First-principles data

DFT (r2SCAN) predicts that orthorhombic Cu1 Se2 Sr1 (Cmcm) (+1.2% (001) biaxial strain) has a largest Cu–ligand distance in the first coordination shell of 2.427 angstrom and an εzz (z normal to the (001) plane) of -0.562 %.

MACE-MPA-0 (machine-learned potential) predicts that tetragonal Co1 Ni6 Rh1 (P4/mmm) (remark: without LO-TO splitting) has a top zone-centre optical mode of 252 cm-1.

hybrid DFT (HSE06) predicts that monoclinic Pb3 S4 Sn1 (C2/c) has an average volume per atom of 26.1 A^3/atom.

DFT (r2SCAN) gives In2Te (Cm) (remark: doubtful) a density of electronic states g(E) within roughly 0.2 eV on either side of the Fermi level of 0.207 states/eV per atom.

DFT-PBEsol predicts that chalcopyrite ZnSiP2 (+0.8% (001) biaxial strain) has an average volume per atom of 18.9 A^3/atom.

DFT-PBEsol predicts that tetragonal Ag1 Cr1 Pt2 (P4/mmm) has a formation enthalpy of -0.19 eV per atom.

hybrid DFT (HSE06) gives trigonal Mg1 S1 Se2 Zn2 (P3m1) a theoretical minimum vertical band gap of 1.504 eV.

r²SCAN+D3(BJ) predicts that 2H-TaSe2 (P63/mmc) (-1.2% strain applied along the [1-100] axis) has an average volume per atom of 22.1 A^3/atom. When unstrained TaSe2 (P63/mmc) is measured, the volume is 21.58 Å³/atom (diffraction).

DFT (r2SCAN) predicts that CdHg4Se3Te2 (Cm) has a B0 of 45 GPa.

MS2 gives orthorhombic Mg1 S2 Zn1 (Pmc21) (-3.6% strain applied along the [010] axis) a reciprocal of the direction-averaged inverse hole effective mass of 0.673 m_e.

TASK gives cubic Br6 In1 Sc1 (Fm-3m) a CBM effective mass of 0.43 m_e.

DFT-PBEsol gives triclinic Ga1 In1 Se3 Te1 Zn1 (P1) (uniaxial [100] strain of +2.4%, laterally clamped) a reciprocal of the direction-averaged inverse hole effective mass of 0.242 m_e, an energy relative to the unstrained structure of 2.258 meV atom⁻¹ and a σ_uniaxial (tensile > 0) of 1.189 GPa.